## SnZrS3 in Pnma
HSE06 results
computed band gap: 1.72 eV
measured: band gap = 1.16 eV (powder, optical measurement)